DFT results

crystal  symmetry  system  theory  remark  result  measured
AgCaSeI  #166  -  rVV10  without LO-TO splitting  highest phonon wavenumber at q = 0 (without LO–TO splitting) 223 1/cm  -
BiIn  #129  (001) plane strained biaxially by +2.4%  r²SCAN  doubtful: it relaxed to a cell whose proportions differ from the given one's by over 8%  frequency of the lowest Γ-point optical mode (negative values denote imaginary frequencies) 38.43 1/cm  -
MgMn5SSe5  Cm  on the lattice of Ca5MgSSe5  r²SCAN  -  total magnetic moment per atom 2.08 Bohr magnetons per atom  -
MgCaSbI  #166  -  PET-OMat-S+D3(BJ) (machine-learned potential)  -  formation energy -1.16 eV/atom  -
BaLiOH  #129  -  MACE-MPA-0 (machine-learned potential)  -  single-crystal elastic constant C44 19.35 GPa; Poisson's ratio (Voigt–Reuss–Hill average) 0.282; speed of sound (longitudinal, polycrystalline) 4.396 km/s; polycrystalline transverse sound velocity 2.423 km/s; θD from elastic constants 326.4 K  -
Sn₂BaS₃  #15  -  r²SCAN  -  hole eff. mass (directional harmonic avg.) 0.940 m₀  -
PbCs₂BrI₃  #71  -  LDA  doubtful: it includes the strain energy of another functional's geometry  formation energy -1.48 eV/atom  -
bcc Cu  -  -  TM  -  volume per atom 11.4 Å³/atom  Cu (Fm-3m): volume 11.49 Å³/atom (180 K, diffraction)
ordered Zn₀.₂₅Cd₀.₂₅Hg₀.₅S  #82  -  HSE06  -  ω_max(Γ) of the simulation cell 297.6 1/cm; enthalpy of mixing ΔH_mix from the I4̄2d end members CdHgS₂ and ZnHgS₂ 2.755 meV/atom  -
HfCu2Si2  I4/mmm  -  r²SCAN  -  formation energy -0.40 eV/atom  -
Sn₂LiAgBr₆  #146  -  PBEsol  -  formation energy -0.94 eV/atom  -
Ta2Nb2VN5  P-6m2  -  WC  -  N(E) within ~0.2 eV of EF 0.108 states/eV per atom  -
YSc₅N₆  #164  -  PET-OMAD-S (machine-learned potential)  without LO-TO splitting  highest phonon wavenumber at q = 0 (without LO–TO splitting) 649 1/cm  -
ordered In₀.₅Al₀.₅P₀.₅Sb₀.₅  #26  -  r²SCAN  doubtful  electron band mass 0.28 m₀  -
TeSe₃O₈  #5  -  PBEsol  -  volume per atom 14.2 Å³/atom  -
Cu₂AgPS₄  #31  +1.6% biaxial strain parallel to (001), zero out-of-plane strain  PBEsol  without LO-TO splitting  highest phonon wavenumber at q = 0 (without LO–TO splitting) 474 1/cm  -